According to hybrid DFT (HSE06), Rb2Zn3(SeO3)4 (P2_1/c, #14) (structure relaxed at the r²SCAN level) has a theoretical minimum direct band gap of 5.67 eV.
According to r²SCAN0, SrBi2O6 (P-31m, #162) has a lattice parameter along the a axis of 5.508 Å and a c-axis lattice parameter of 5.347 Å. Measurements on SrBi2O6 (P-31m) find a = 5.541, c = 5.34 Å (diffraction).